Calculated properties

Q: What does DFT (PBEsol) give for LaYCu2Se4 (No. 164)?
A: The hole mass (harmonic mean over directions) is 0.564 m_e, the elastic constant C11 is 54.77 GPa, the elastic constant C12 is 28.09 GPa, the elastic constant C13 is 45.49 GPa and the elastic constant C33 is 131.8 GPa.

Q: What does r2SCAN+rVV10 give for InCrO2 (R-3m)?
A: The volume is 12.6 Å³ per atom.

Q: What does DFT (PBEsol) give for ZrOTe (No. 129)?
A: The volume is 19.4 Å³ per atom.

Q: What does SCAN+rVV10 give for TaNi6In (No. 187)?
A: The density of states within about 0.2 eV of the Fermi level is 0.410 states/eV per atom.

Q: What does mBEEF give for CrNi3Zn2 (No. 123)?
A: The volume is 11.2 Å³ per atom.

Q: What does hybrid DFT (HSE06) give for CaPbTi2O6 (Amm2)?
A: The calculated band gap is 3.62 eV.

Q: What does HSE06+D3(BJ) give for HfZr2S2Se4 (No. 156) ((0001) in-plane biaxial strain of +1.5%, no out-of-plane cell relaxation)?
A: The calculated smallest direct gap is 1.646 eV, the energy relative to the unstrained cell is 5.139 meV/atom and the mean in-plane stress, positive in tension is 2.311 GPa.

Q: What does DFT (PBEsol) give for Ta2W2Al (I4/mmm)?
A: The formation energy is -0.04 eV per atom.

Task: estimate the GFN1-xTB (tight binding) result for GaAl5SbAs5 (No. 156).
Answer: lowest optical phonon at the zone centre (negative if imaginary) -39.16 cm⁻¹

Task: estimate the optB88-vdW result for Nb2Se (P4/nmm).
Answer: volume 19.8 Å³ per atom
Experiment gives Nb2Se (C2/m) a volume of 18.51 Å³/atom (diffraction).

Task: estimate the r2SCAN+D3(BJ) result for 1T-HfS2 (P-3m1) (remark: doubtful: two programs disagree under rev-vdW-DF2).
Answer: lattice thermal conductivity along the c axis at 300 K 2.974 W/(m K)

Task: estimate the SOGGA result for HgAl2 (No. 225) (at the lattice parameters of AuAl2).
Answer: lowest optical phonon at the zone centre (negative if imaginary) 254.5 cm⁻¹

Task: estimate the DFT (r2SCAN) result for Al2PSb (R3m) (+2.25% uniaxial strain along [0001], other dimensions held).
Answer: energy relative to the unstrained cell 5.463 meV/atom and uniaxial stress, positive in tension 3.091 GPa

Task: estimate the DFT (PBEsol) result for TiOs2Pb (No. 225) (remark: without LO-TO splitting).
Answer: highest zone-center phonon frequency 191 cm⁻¹

Q: What does rSCAN give for PtGaGe (No. 216)?
A: The formation energy is -0.49 eV per atom.

Task: estimate the DFT (PBEsol) result for Ba4TeSe3 (R-3m).
Answer: volume 36.7 Å³ per atom